At the PBE level, MgZn4S5 (space group R3m) shows a calculated widest gap near the Fermi level of 2.313 eV and a calculated gap between filled and empty levels of 2.313 eV.

At the PBE level, Sn substituting for Al in RhCuAl4 (space group I422) (1 in 16) shows a lattice constant a of 6.083 Å, a lattice constant c of 5.073 Å, a mean distance from the doped site to its 15 nearest neighbours of 3.048 Å and a change in volume per atom of 2.150 %.

According to LDA, S substituting for Br in CdI2-type MgBr2 (space group P-3m1) (under -0.5% of biaxial strain in the (0001) plane, 1 in 18) has a net spin moment of the cell of 0.999 μB and a largest spin moment on one atom of 0.414 μB.

At the PBE level, cubic In3ScN4 (space group P-43m) shows a density of 5.883 g/cm³, a mean distance to the nearest neighbour of 2.141 Å, a lattice constant a of 5.010 Å, a mean distance from Sc to its 4 nearest neighbours of 2.113 Å and a mean distance from In to its 4 nearest neighbours of 2.189 Å.

In experiments on Ga0.75Al0.25As (alloy, F-43m), the band gap is 1.81 eV (film, 300 K, direct, reflectivity). According to PBEsol, luzonite AlGa3As4 (space group P-43m) has a calculated band gap of 0.75 eV.

At the PBE+D3(BJ) level, a 2D form of rhombohedral AsSbSe2Te (space group R3m) (number of layers: 1) (remark: doubtful) shows an ionization potential of 5.42 eV.

According to optB88-vdW, orthorhombic TaTiGe2Si2 (space group F222) has a volume of 15.8 Å³ per atom.

According to SevenNet-0 (machine-learned potential), a (010) slab of lautite (CuAsS) (5.6 Å thin film) has a surface energy of 0.28 J/m².

According to PBE, monoclinic Zn8Cd2Te5SSe4 (space group Pm) (remark: doubtful: it includes the strain energy of another functional's geometry) has an energy of mixing from CdZn4S3Se2 and CdZn4Te3Se2 in the Cm structure of -0.818 meV/atom.

At the GLLB-SC level, a 2D form of monoclinic TiHfN2Cl2 (space group P2_1/m) (number of layers: 1) shows a calculated band gap of 2.31 eV.

At the PBE level, Cs2KScH6 (space group Fm-3m) shows a hole mass (harmonic mean over directions) of 1.170 m_e, a highest zone-centre vibration of the computed cell of 1334 cm⁻¹, a shear modulus (Hill average) of 12.16 GPa, a Young's modulus (Hill average) of 29.49 GPa, an elastic constant C11 of 33.55 GPa and an elastic constant C12 of 8.88 GPa.

According to PBEsol, a neutral Bi-on-Cu antisite in Cu2SnBi (space group P-6m2) (32-atom cell) has a mean outward shift of the defect site's first shell of neighbours of 0.236 Å and a largest shift of a host atom of 0.291 Å.

Experiment gives Se (P3121) a volume of 27.26 Å³/atom (diffraction). According to rVV10, trigonal Se has a volume of 26.8 Å³ per atom.

According to optB88-vdW, the (100) tetragonal ZnLaSbO surface (space group P4/nmm) (4.2 Å thin film) (remark: doubtful: it includes the strain energy of another functional's geometry) has a surface energy of 0.84 J/m².

At the PBEsol level, the (0001) hexagonal Ge surface (space group P6_3/mmc) (17.4 Å thin film) shows a density of states within about 0.2 eV of the Fermi level of 0.378 states/eV per atom.

At the PBE+D3 level, neutral H in an interstitial position (H_i) in cubic Sr3AsCl3 (space group Pm-3m) (28-atom supercell, elemental reference states) (remark: doubtful: it includes the strain energy of another functional's geometry) shows a defect formation energy of 1.25 eV.

At the r²SCAN level, orthorhombic MoWSi4 (space group Cmmm) shows a lattice constant a of 4.537 Å, a lattice constant b of 7.813 Å and a lattice constant c of 4.539 Å.

At the rev-vdW-DF2 level, a 2D form of trigonal Sc2Ge2Se5 (space group P-3m1) (number of layers: 1) shows a calculated band gap of 0.98 eV.

At the PBE level, a Sb-on-S substitution (Sb_S) in a sheet of InS (with 5.56% antimony) shows a net spin moment of the cell of 1 μB and a largest spin moment on one atom of 0.152 μB.

At the SCAN level, neutral Li on the In site (Li_In) in cubic InLi (space group Pm-3m) (32-site supercell) shows a density of states within about 0.4 eV of the Fermi level of 0.298 states/eV per atom.

At the PBE+D3(BJ) level, a Sb-on-W substitution (Sb_W) (site 2 of 2) in orthorhombic W2NbTaS8 (space group Pmm2) (substituted fraction x = 1/4) shows a lattice constant a of 3.305 Å, a lattice constant b of 11.97 Å, a lattice constant c of 5.691 Å, a mean distance from the doped site to its 6 nearest neighbours of 2.592 Å and a change in volume per atom of 3.957 %.

According to r²SCAN, the (010) monoclinic Ga3P2As surface (space group Cm) (17.5 Å thin film) has a calculated smallest direct gap of 1.692 eV.

At the r²SCAN level, tetragonal ZrHfC2 (space group P4/mmm) shows an energy of formation of -1.10 eV per atom.

At the optB88-vdW level, monoclinic Sn4Ge4SSe5Te2 (space group Pm) shows an energy of formation of -0.32 eV per atom.

At the PBE level, the (110) tetragonal AlV surface (space group P4/mmm) (3.8 Å thin film) shows a mean distance to the nearest neighbour of 2.598 Å, a distance between the film's outermost nuclei of 2.009 Å and a shortest distance between two atoms of 2.488 Å.

According to LDA, the (010) orthorhombic Ni2GeSi surface (space group Pmc2_1) (11.5 Å thin film) (remark: doubtful: it includes the strain energy of another functional's geometry) has a surface energy of 2.35 J/m².

At the rev-vdW-DF2 level, a sheet of PtSSe (space group C2/m) (1 layer) shows a calculated band gap of 1.43 eV.

According to PBE, a neutral missing Sr atom (v_Sr) (10-fold site) in palmierite-type Sr3P2O8 (52-site supercell) has a net spin moment of the cell of 1.999 μB and a largest spin moment on one atom of 0.176 μB.

At the r²SCAN level, a Cd-on-Al substitution (Cd_Al) (site 1 of 7) in trigonal Al7InN8 (space group P3m1) (with 14.3% cadmium) shows a calculated widest gap near the Fermi level of 1.560 eV and a calculated gap between filled and empty levels of 0.000 eV.

At the SevenNet-0 (machine-learned potential) level, neutral O in an interstitial position (O_i) in orthorhombic ZrHfH4 (space group Imma) (24-atom supercell, elemental reference states) shows a defect formation energy of -3.02 eV.

According to PBEsol, monoclinic Ti2ZrHfO8 (space group Pm) has a density of 6.433 g/cm³, a mean distance to the nearest neighbour of 1.970 Å, a lattice constant a of 5.621 Å, a lattice constant b of 3.354 Å, a lattice constant c of 7.197 Å and a β of the conventional cell of 110.1 °.

At the LDA level, a sheet of MnPtSe3S (remark: doubtful) shows an electron affinity of 5.61 eV.